formula  space group  system  method  remark  volume [Å³/atom]  experiment
CoPd5  P-62m, no. 189  (10-10) biaxial strain, ε = +2.25%  HSE06  doubtful: the cells may be in different spin or electronic states, so their differences needn't come from the stated change  15.2  -
B19 WIr  -  (100) biaxial strain, ε = -0.75%  PET-OMat-S (machine-learned potential)  -  15.0  unstrained WIr (Pmma): volume = 14.78 Å³/atom (diffraction)